Within PET-OMat-S (machine-learned potential), klockmannite CuSe (+0.8% (0001) biaxial strain) is found to have a volume per atom of 21 Å³/atom. In the lab, unstrained CuSe (P63/mmc) shows a volume of 19.31 Å³/atom (diffraction).

Within DFT-PBE, RbCuMnN<sub>2</sub> in No. 115 (at 6 gigapascals) is found to have a volume per atom of 15 Å³/atom.

Within PET-OMat-S+D3(BJ) (machine-learned potential), LaAgSe2 in P212121 is found to have a volume per atom of 27 Å³/atom.

Within PET-OMAD-S (machine-learned potential), SnBi<sub>2</sub>Te<sub>4</sub> in No. 119 (at 4 gigapascals) is found to have a volume per atom of 31 Å³/atom.

YLaSi<sub>2</sub>O<sub>7</sub> in No. 5 was studied in DFT-PBEsol, where its volume per atom equals 14 Å³/atom.

NaLaW2O8 in I-4 (+3% uniaxial strain along [001]) was studied in PET-OMat-S (machine-learned potential), where its volume per atom equals 15 Å³/atom.

MnFe<sub>2</sub>Co<sub>8</sub>Ni in No. 35 (-1.2% (001) biaxial strain) was studied in DFT-PBE, where its volume per atom equals 11 Å³/atom.

Cd3ZnS2Se2 in Cm was studied in DFT-PBEsol, where its volume per atom equals 25 Å³/atom.

HfTi2O6 in C2 was studied in DFT-PBE, where its volume per atom equals 21 Å³/atom.

Within rev-vdW-DF2, Al<sub>3</sub>B<sub>5</sub>N<sub>8</sub> in No. 5 is found to have a volume per atom of 9 Å³/atom.

Cu<sub>4</sub>SnN<sub>4</sub> in No. 215 was studied in DFT-r2SCAN, where its volume per atom equals 12 Å³/atom.

trigonal Se in P3221 was studied in optB88-vdW, where its volume per atom equals 26 Å³/atom. In experiments on Se (P3221), the volume is 27.10 Å³/atom (diffraction).

Within MACE-MPA-0 (machine-learned potential), cubic Rb<sub>2</sub>S (-3% (001) biaxial strain) is found to have a volume per atom of 38 Å³/atom. Experiment gives unstrained Rb2S (Fm-3m) a volume of 37.31 Å³/atom (diffraction).

Sc<sub>2</sub>AlN<sub>3</sub> in No. 71 was studied in DFT-PBE, where its volume per atom equals 11 Å³/atom.

Within PBE+rVV10L, Sn2SeTe in Amm2 (+3% biaxial strain in the (001) plane) is found to have a volume per atom of 31 Å³/atom.

AlAs (at 2 gigapascals) was studied in PET-MAD-S 1.6 (machine-learned potential), where its volume per atom equals 22 Å³/atom. Measurements on AlAs (F-43m) at ambient pressure find a volume of 22.67 Å³/atom (diffraction).

TaWMo<sub>2</sub>Si<sub>8</sub> in No. 119 (+3% (001) biaxial strain) was studied in CHGNet 0.3.0 (machine-learned potential), where its volume per atom equals 14 Å³/atom.

Pd3Rh3SbBi5 in Cm was studied in DFT-PBE, where its volume per atom equals 22 Å³/atom.

Within DFT-r2SCAN, PtCu<sub>3</sub> in No. 12 (-0.75% (100) biaxial strain) is found to have a volume per atom of 13 Å³/atom.

cubic perovskite SrHfO<sub>3</sub> (-0.8% strain applied along the [110] axis) was studied in DFT-PBE, where its volume per atom equals 14 Å³/atom.

NbAlB<sub>4</sub> in No. 47 (+2.4% (100) biaxial strain) was studied in DFT-PBE, where its volume per atom equals 9 Å³/atom.

rock-salt VH in No. 225 was studied in DFT-PBEsol, where its volume per atom equals 7 Å³/atom.

Within rev-vdW-DF2, TaMoS<sub>3</sub>Se in No. 156 (+1.6% (0001) biaxial strain) is found to have a volume per atom of 20 Å³/atom.

Within SevenNet-0 (machine-learned potential), ordered Zr<sub>0.75</sub>Hf<sub>0.25</sub>O<sub>2</sub> in No. 115 (+3% (110) biaxial strain) is found to have a volume per atom of 12 Å³/atom.

Within PET-OMat-S (machine-learned potential), wurtzite CdSe in No. 186 is found to have a volume per atom of 30 Å³/atom. Measurements on it find a volume of 28.05 Å³/atom (diffraction).

Fe<sub>2</sub>GeN<sub>4</sub> in No. 227 was studied in DFT-PBEsol, where its volume per atom equals 9 Å³/atom.

KBaI<sub>3</sub> in No. 148 was studied in WC, where its volume per atom equals 50 Å³/atom.

Within DFT-r2SCAN, alpha-NaMnO<sub>2</sub> (remark: not the ground state) is found to have a volume per atom of 11 Å³/atom. Experimentally, it has a volume of 10.70 Å³/atom (diffraction).

CoAgCu<sub>2</sub> in No. 25 (+0.8% strain applied along the [001] axis) was studied in EAM (force field), where its volume per atom equals 13 Å³/atom.

RbPbF<sub>3</sub> in No. 221 (at 2 gigapascals) was studied in DFT-PBEsol, where its volume per atom equals 21 Å³/atom.

Within PBE+D3(BJ), WSnS4 in P-3m1 is found to have a volume per atom of 20 Å³/atom.

ordered ZrGe<sub>0.5</sub>Si<sub>0.5</sub>O<sub>4</sub> in No. 119 was studied in MACE-MPA-0 (machine-learned potential), where its volume per atom equals 12 Å³/atom.